{"formula": "Ca₂AgAuO₄", "sg": "C2/m", "xc": "hybrid DFT (HSE06)", "lowest zone-center optical phonon frequency (negative if imaginary) [1/cm]": 76.03}
{"formula": "CsK₂Sb", "sg": "Fm3̄m", "case": "ε_biax = -3% in the (001) plane", "xc": "PET-OMat-S+D3(BJ) (machine-learned potential)", "energy relative to the unstrained structure [meV/atom]": 5.383, "mean in-plane stress σ∥ (positive = tensile) [GPa]": -0.754}
{"formula": "NaAuBaTeSe", "sg": "P2", "xc": "DFT (r2SCAN)", "ΔHf [eV atom⁻¹]": -1.3}
{"formula": "Ta₂VC₂Si", "sg": "I4mm", "xc": "PET-MAD-S 1.6 (machine-learned potential)", "remark": "without LO-TO splitting", "top zone-centre optical mode [1/cm]": 723}
{"formula": "zinc-blende CdSe", "case": "uniaxially strained by -2.4% along [111]", "xc": "DFT (r2SCAN)", "cell volume per atom [Å³ per atom]": 29, "measured": "unstrained CdSe (P63mc): volume 28.05 Å³/atom (diffraction)"}
{"formula": "BaCdBiBr", "sg": "R3̄m", "case": "fixed BaSrBiBr cell", "xc": "DFT (r2SCAN)", "avg. NN distance rNN [Å]": 3.203, "mean distance d_avg of the 4 nearest atoms from the Cd site [Å]": 3.196}
{"formula": "Ga₂AlPSb₂", "sg": "Imm2", "xc": "DFT (r2SCAN)", "lowest zone-center optical phonon frequency (negative if imaginary) [1/cm]": 62.89}
{"formula": "YSH", "sg": "P6₃/mmc", "case": "biaxially strained by +2% in the (112̄0) plane, cell otherwise fixed", "xc": "DFT-PBEsol", "energy relative to the unstrained structure [meV/atom]": 8.380, "mean in-plane stress σ∥ (positive = tensile) [GPa]": 4.392}